When zinc-blende BP in F-43m (+3% biaxial strain in the (001) plane) is calculated with r2SCAN, the E_strained − E_unstrained is 24.86 meV atom⁻¹ and the average in-plane stress (σxx + σyy)/2 (tensile > 0) is 10.95 GPa. We ran LDA on Nb2C in P-3m1 (at 6 GPa) and found that its calculated energy band gap is 0.0 eV. In experiments on NbC0.5 (alloy, orthorhombic) at ambient pressure, the band gap is 0 eV (a metal, no gap). We ran PBE0@PBE on NaTlO2 in R-3m (-3% biaxial strain in the (0001) plane) and found that its calculated minimum direct energy gap is 2.684 eV. We ran PET-OMat-S (machine-learned potential) on 8H-SiC in P63mc (started as P63mc (form 1)) and found that its formation energy per atom is -0.3 eV per atom. Experimentally, SiC (cubic, beta, F-43m) has a formation enthalpy of -65.3 kJ/mol (298.15 K). When D022 NbAl3 in I4/mmm is calculated with LDA, the volume is 15 Å³ per atom. When zinc-blende CdSe in F-43m is calculated with PET-MAD-S 1.6 (machine-learned potential), the formation energy per atom is -0.8 eV per atom. Experimentally, CdSe (α, P63mc) has a formation enthalpy of -136.4 kJ/mol (298.15 K, emf). When Al2PAs in P-4m2 (+2% biaxial strain in the (001) plane) is calculated with WC, the directional harmonic mean hole mass ⟨1/mh*⟩⁻¹ is 0.272 m_e. When HfTaTi2N4 in I-4m2 is calculated with LDA, the calculated energy band gap is 0.0 eV. We ran HSE06@PBE on ordered In0.5Ga0.5N in R-3m (-1% biaxial strain in the (0001) plane) and found that its calculated energy band gap is 1.7 eV. Measurements on In0.5Ga0.5N (alloy, wurtzite, P63mc) find a band gap of 1.75 eV (film, 295 K, optical absorption). We ran r2SCAN on ZrNb2CN2 in I4/mmm and found that its N(E) within ~0.2 eV of EF is 0.378 states/eV per atom, its unscreened plasma energy averaged over polarisation directions is 7.109 eV, its Drude plasma frequency for light polarized in the basal plane is 8.255 eV, its unscreened plasma frequency along c is 3.919 eV, its ⟨ρλ⟩ (orientational average) is 7.784 10⁻¹⁶ Ω m² and its in-plane ρλ product is 5.940 10⁻¹⁶ Ω m². We ran PET-OMat-S (machine-learned potential) on hexagonal WC (at 2.5 GPa) and found that its volume is 11 Å³ per atom. When WC (P-6m2) at ambient pressure is measured, the volume is 10.38 Å³/atom (diffraction). We ran PBE on zinc-blende GaAs (-3% biaxial strain in the (001) plane) and found that its E_strained − E_unstrained is 15.11 meV atom⁻¹ and its average in-plane stress (σxx + σyy)/2 (tensile > 0) is -3.528 GPa. We ran r2SCAN on Au2AgSn in P-6m2 and found that its lattice parameter along the a axis is 4.213 Å, its lattice parameter c is 5.650 Å, its theoretical density is 11.86 g cm⁻³ and its average distance from each atom to its closest neighbor is 2.796 Å. We ran MACE-MPA-0 (machine-learned potential) on LaGa6 in Pm-3m and found that its volume is 30 Å³ per atom. When TiAg in P-3m1 is calculated with r2SCAN, the electron-phonon resistivity at 300 K is 111 μΩ·cm. When Ga2AlN3 in P3m1 (+2% biaxial strain in the (0001) plane) is calculated with MACE-MPA-0+D3(BJ) (machine-learned potential), the volume is 11 Å³ per atom. We ran MS2 on rock-salt MgS in Fm-3m and found that its volume is 17 Å³ per atom. In experiments on it, the volume is 17.61 Å³/atom (diffraction). When CSi7 in P-4m2 is calculated with PBEsol, the elastic stiffness c33 is 183.2 GPa, the elastic stiffness c44 is 80.62 GPa, the νH is 0.246, the Vickers hardness (empirical model) is 9.948 GPa, the vL (polycrystal) is 8.834 km/s and the speed of sound (shear waves, polycrystal) is 5.124 km/s. When Nb3Ag in Cmmm is calculated with SevenNet-0 (machine-learned potential), the volume is 18 Å³ per atom. When YScAlN3 in P3m1 (-2% biaxial strain in the (0001) plane) is calculated with PBEsol, the lattice parameter along the a axis is 3.116 Å, the lattice parameter c is 7.771 Å, the theoretical density is 5.155 g cm⁻³, the average distance from each atom to its closest neighbor is 2.185 Å, the shortest N nearest-neighbour distance is 2.112 Å and the longest N–X distance (X = first-shell neighbor) is 2.324 Å. When Ta2NbN3 in R32 is calculated with MACE-MPA-0 (machine-learned potential) (remark: without LO-TO splitting), the highest Γ-point phonon frequency is 527 cm⁻¹. When Mg3PbS4 in Pm-3m is calculated with PET-OMAD-S (machine-learned potential), the speed of sound (shear waves, polycrystal) is 3.103 km/s and the Debye characteristic temperature from elastic data is 378.0 K. When Ru4Al3Si in Im-3m is calculated with optB88-vdW (remark: doubtful: it includes the strain energy of another functional's geometry), the RuAl–RuSi mixing energy (Pm-3m endmembers as reference) is -41.11 meV atom⁻¹. We ran PBE on AlNi in R-3m (on the lattice of AlCu) and found that its N(E) within ~0.2 eV of EF is 0.478 states/eV per atom, its mean Fermi velocity ⟨vF⟩ is 5.525 10⁵ m/s and its max. atomic spin moment ms is 0.000 μ_B.